DFT results

Q: What does BLYP give for tetragonal IrPd2Zn5 (I4/mmm)?
A: The mean density of states in a window of roughly ±0.2 eV centred on EF is 0.264 states/eV per atom.

Task: estimate the mBEEF result for monoclinic K2PbSn2Se4 (C2/m).
Answer: average electron effective mass 0.32 m₀

Task: estimate the PET-OMat-S (machine-learned potential) result for tetragonal Ti2NbCo (110) (P4/mmm) (4.2 Å film).
Answer: surface formation energy 1.68 J m⁻²

Task: estimate the GGA-PBEsol result for orthorhombic YNiO3 (100) (Pnma) (11.0 Å film) (remark: doubtful).
Answer: surface formation energy 1.33 J m⁻²

Task: estimate the vdW-DF-cx result for a Lu substitutional on La in hexagonal La3ZnAlS7 (P63) (1 in 12).
Answer: calculated largest gap near EF 2.338 eV and calculated gap between the highest occupied and lowest unoccupied levels 2.338 eV

Task: estimate the r²SCAN result for a slab model of the (100) surface of La3Pd (about 7 Å thick).
Answer: mean density of states in a window of roughly ±0.2 eV centred on EF 1.240 states/eV per atom

Task: estimate the rVV10 result for triclinic HFeO2 (P1).
Answer: maximum atom-resolved spin moment 3.539 μ_B
When HFeO2 (Pnma) is measured, the ordered moment is 3.8 μB (powder, for Fe, quoted from Bocquet and Kennedy).

Q: What does r²SCAN give for orthorhombic RuNi5 (Pmmn)?
A: The mean density of states in a window of roughly ±0.4 eV centred on EF is 0.956 states/eV per atom, the electron spin polarization in an energy window around EF is -49.16 % and the maximum atom-resolved spin moment is 1.607 μ_B.

Task: estimate the MACE-MPA-0 (machine-learned potential) result for a Ge substitutional on O in CaO (1 in 27).
Answer: energy of substitution 9.49 eV

Task: estimate the r²SCAN result for monoclinic Ba8Pt3Pd2 (C2/m).
Answer: a-axis lattice constant 14.90 Å, unit cell dimension b 9.149 Å, lattice parameter c 7.749 Å, density 5.962 g/cc, average nearest-neighbor distance 3.124 Å and conventional unit-cell parameter β 90.02 deg

Task: estimate the GGA-PBEsol result for cubic Y2ZnIn (110) (Fm-3m) (5.1 Å film).
Answer: surface formation energy 1.14 J m⁻²

Q: What does BLYP give for orthorhombic SrCaAuAl (010) (Amm2) (8.7 Å film)?
A: The work function Φ is 1.66 eV.

Q: What does r2SCAN+SOC give for a Lu substitutional on Pt in Cr3Si-type Ti3Pt (1 in 8)?
A: The energy of substitution is 4.47 eV.

Q: What does r2SCAN+rVV10 give for tetragonal KLiCrO4 (100) (I-4) (5.5 Å film)?
A: The E_vac − E_VBM is 5.92 eV.

Q: What does r²SCAN give for a Sb substitutional on Ta in trigonal TaSi4C5 (P3m1) (1 in 4)?
A: The a-axis lattice constant is 3.129 Å, the lattice parameter c is 13.18 Å, the average nearest-neighbor distance at the 4-coordinate dopant site is 2.145 Å and the relative variation of the volume per atom is 0.516 %.

Task: estimate the rMS-RPBEl result for VNiGa (P63/mmc) (remark: doubtful: it includes the strain energy of another functional's geometry).
Answer: enthalpy of formation -0.33 eV/atom

Q: What does SevenNet-0 (machine-learned potential) give for rhombohedral IrCo7 (R-3m)?
A: The B0 is 231 GPa.

Q: What does GGA-PBEsol give for a W substitutional on Si in ilmenite-type ZnSiO3 (R-3) (1 in 8)?
A: The calculated largest gap near EF is 3.061 eV and the calculated gap between the highest occupied and lowest unoccupied levels is 0.000 eV.

Q: What does TASK give for the (10-10) surface of Be2Re (P63/mmc) (11.3 Å film)?
A: The mean density of states in a window of roughly ±0.2 eV centred on EF is 0.375 states/eV per atom.

Q: What does r²SCAN give for a Eu substitutional on La in orthorhombic La2NiO4 (Cmce) (25% Eu) (remark: doubtful: the cell isn't fully relaxed)?
A: The mean density of states in a window of roughly ±0.4 eV centred on EF is 0.228 states/eV per atom, the electron spin polarization in an energy window around EF is 99.81 %, the net spin magnetisation per cell is 10 μ_B and the maximum atom-resolved spin moment is 6.437 μ_B.

Q: What does GGA-PBEsol give for SrLa2 (P-3m1)?
A: The mean density of states in a window of roughly ±0.2 eV centred on EF is 1.569 states/eV per atom and the ⟨vF⟩ is 2.038 10⁵ m/s.

Q: What does PET-MAD-S 1.6 (machine-learned potential) give for ZrTi3Ge2 (I4mm) (remark: without LO-TO splitting)?
A: The highest-frequency Γ mode without LO–TO splitting is 323 cm^-1.

Q: What does PET-OMAD-S (machine-learned potential) give for the (11-20) surface of Pd2AgCuIn (R3m) (8.7 Å film) (remark: doubtful: the cells may differ in a second way, such as a distortion that only some of them made, so their differences needn't come from the stated change)?
A: The surface formation energy is 0.77 J m⁻².

Q: What does GGA-PBEsol give for triclinic Pd13Sn2 (P-1) (remark: without LO-TO splitting)?
A: The highest-frequency Γ mode without LO–TO splitting is 212 cm^-1.